First-principles data

formula & space group & system & theory & result & experimental value \\
\hline
rubidium potassium cadmium chloride (RbK2CdCl5) & Immm & - & DFT-HSE06 & computed VBM–CBM gap 5.03 eV & - \\
Ca2Zn intermetallic & I4/mmm & - & DFT-r2SCAN & mean Bader basin volume V_Bader of Ca 19.9 Å3; mean Bader basin volume V_Bader of Zn 51.0 Å3 & - \\
BiBaTeO6 & P312 & - & DFT-r2SCAN & NN Te–O separation 1.94 Å; NN Bi–O separation 2.24 Å; NN Ba–O separation 2.73 Å & - \\
strontium platinum hydride (SrPtH3) & C2/c & - & r2SCAN shifted to the HSE06 gap & n (E ∥ b, λ = 589 nm) 2.92; index of refraction at 589 nm for light polarized 23° from the c-axis 2.92; refractive index at 589 nm for light polarized at 43° to a 3.19 & - \\
CaMgAu5 & I-4m2 & - & DFT-r2SCAN & mean atomic volume 19.4 Å³ per atom & - \\
barium strontium zirconium oxide (BaSrZrO4) & I4mm & - & DFT-r2SCAN & band-gap shift per unit pressure 15.4 meV/GPa; computed band gap volume deformation potential -1.87 eV; computed slope of the minimum direct gap vs. ln(V/V_0) -0.56 eV; B 122 GPa & - \\
TlPaTeO6 & P-31c & - & DFT-r2SCAN & NN Te–O separation 1.94 Å; NN Pa–O separation 2.20 Å; NN Tl–O separation 2.88 Å & - \\
lanthanum plutonium oxide (La2PuO6) & Immm & - & DFT-r2SCAN & energy above the ground-state hull 55 meV/atom; cohesive energy (E_coh) 6.44 eV per atom; mass density 8.06 g cm⁻³; formation energy per atom including spin-orbit coupling -3.357 eV per atom & - \\
silver manganese tantalum sulfide (Ag2Mn2TaS6) & C2/m & - & DFT-r2SCAN & average Bader charge of Ag 0.54 e; average Bader charge of Mn 1.30 e; average Bader charge of Ta 2.21 e; average Bader charge of S -0.98 e & - \\
Sc8HfZr2 & C2/m & - & DFT-r2SCAN & N(E_F) with SOC 1.32 per eV per atom; cohesive energy E_c including the spin-orbit interaction 4.41 eV per atom & - \\
Y2Rh3Ir intermetallic & R-3m & - & DFT-r2SCAN & σ_abs/V for a small spherical nanoparticle in water at λ = 400–700 nm 12 μm²/μm³; σ_abs/V for a small spherical nanoparticle in water at λ = 700–1350 nm 2.9 μm²/μm³ & - \\
Y3Ni3Ir & Cmcm & - & DFT-r2SCAN & unscreened plasma frequency 2.54 eV; r.m.s. Fermi speed 2.81 ×10⁵ m/s; product of electrical resistivity ρ and carrier mean free path λ 23.1 ×10⁻¹⁶ Ω m²; min. plasma freq. 1.82 eV; highest plasma frequency ω_p in any direction 3.35 eV; resistivity–mean free path product along the best axis 14.5 ×10⁻¹⁶ Ω m² & - \\
lithium calcium uranium selenide (Li2CaUSe4) & P2/m & - & r2SCAN shifted to the HSE06 gap & computed E_onset − E_g 0.43 eV; direct absorption onset at α = 10 μm⁻¹ 3.25 eV; direct absorption coefficient at 589 nm 0.00 per μm; theoretical maximum power conversion efficiency of a 0.5 μm thick solar cell from direct absorption 7.5 % & - \\
cadmium zinc tin antimonide (CdZnSn2Sb4) & I-4 & - & r2SCAN+rVV10 & NN Zn–Sb separation 2.64 Å; NN Cd–Sb separation 2.79 Å; NN Sn–Sb separation 2.82 Å & - \\
neodymium chromium germanide (NdCrGe3) & P6_3/mmc & - & DFT-r2SCAN & ε″ (interband, 0.5 eV) 37; ε″ (interband, 0.75 eV) 26; ε″ (interband, 1 eV) 25; ε″ (interband, 1.25 eV) 23; ε″ (interband, 1.5 eV) 26; ε″ (interband, 2 eV) 27 & - \\
V2OF5 & P1 & - & r2SCAN+U & formation enthalpy -3.04 eV per atom & - \\
CaLaZn4 intermetallic & F-43m & - & DFT-r2SCAN & ε″ (interband, 0.5 eV) 71; ε″ (interband, 0.75 eV) 38; ε″ (interband, 1 eV) 70; ε″ (interband, 1.25 eV) 66; ε″ (interband, 1.5 eV) 35; ε″ (interband, 2 eV) 19 & - \\
Ta6Ba3Si4O26 & P-62m & - & r2SCAN shifted to the HSE06 gap & ordinary refractive index at 589 nm 1.91; refractive index n_c at 589 nm 2.01 & - \\
magnesium cadmium zinc sulfide (Mg2CdZn2S5) & I-4m2 & - & DFT-r2SCAN & energy above the ground-state hull 26 meV/atom; cohesive energy (E_coh) 3.42 eV per atom; mass density 3.43 g cm⁻³ & - \\
Mg2ZnAl3 intermetallic & R-3m & - & DFT-r2SCAN & NN Zn–Al separation 2.62 Å; NN Mg–Al separation 3.07 Å & - \\
Bi2Zr4AsP & P-3m1 & - & DFT-r2SCAN & wavelength of the reflectance dip 520 nm; R at the reflectance dip 46 % & - \\
calcium copper selenide (CaCu3Se3) & R-3 & - & DFT-r2SCAN & mean atomic volume 20.2 Å³ per atom & - \\
Al2Ir2FeTi2Mg & P-4m2 & iridium-193 Mössbauer spectra & DFT-r2SCAN & average isomer shift relative to Ir metal 1.13 mm/s & - \\
La8PtSn2 & C2/m & - & DFT-r2SCAN & N(E_F) with SOC 0.93 per eV per atom & - \\
tin niobium telluride (SnNb2Te4) & P2_1/c & - & r2SCAN+rVV10 & average Bader charge of Sn 0.09 e; average Bader charge of Nb 1.07 e; average Bader charge of Te -0.56 e & - \\
Hf2Co2Ga & Immm & - & DFT-r2SCAN & total magnetic moment per atom 0.31 μ_B/atom & - \\
cesium tin molybdenum fluoride (CsSn2MoF8) & P-1 & - & r2SCAN+U & electron effective mass m* 0.86 m0 & - \\
ScPd3Au2 & Cmmm & - & DFT-r2SCAN & computed VBM–CBM gap 0.00 eV & - \\
vanadium molybdenum sulfide (VMo2S4) & C2/c & - & r2SCAN shifted to the HSE06 gap & refractive index n (λ → ∞) 3.89; optical permittivity ε_opt 15.1; refractive index n (λ = 589 nm) 4.32; zero-frequency electronic birefringence Δn(0) 0.603; birefringence at 589 nm 0.551; direct absorption onset at α = 1 μm⁻¹ 1.21 eV & - \\
scandium (Sc) & R-3m & - & DFT-r2SCAN & modulus of rigidity 35.2 GPa; Young's modulus 87.4 GPa; ν 0.24; mass density 2.99 g cm⁻³; B 55.9 GPa; universal anisotropy index (5G_V/G_R + K_V/K_R − 6) 0.29 & Sc (P63/mmc): Young's modulus 79 GPa, bulk modulus 56.7 GPa (298 K); Sc (hcp, P63/mmc): shear modulus 28.8 GPa (polycrystal); Sc (α, P63/mmc): Poisson's ratio 0.28, density 3 g/cm³ (300 K) \\
calcium bismuth phosphide (Ca3BiP) & R-3c & - & DFT-HSE06 & computed minimum direct energy gap 1.08 eV; computed electronic band gap E_g with SOC included 0.80 eV; computed smallest direct gap including spin–orbit coupling (SOC) 0.80 eV & - \\
alpha-zinc orthovanadate & - & - & DFT-HSE06 & computed VBM–CBM gap 4.33 eV & band gap 2.96 eV (powder, UV-vis absorption edge with integrating sphere) \\